Calculated properties

Compound	Space group	System	measured	Method	Mean atomic volume [Å³/atom]
CaCu5-type Co5Y	-	uniaxial [11-20] strain of +1%	unstrained Co5Y (P6/mmm): volume 14.02 Å³/atom (diffraction)	SevenNet-0 (machine-learned potential)	13.9
CoV	Pm-3m, #221	uniaxial [111] strain of +1.5%	-	DFT-PBEsol	11.7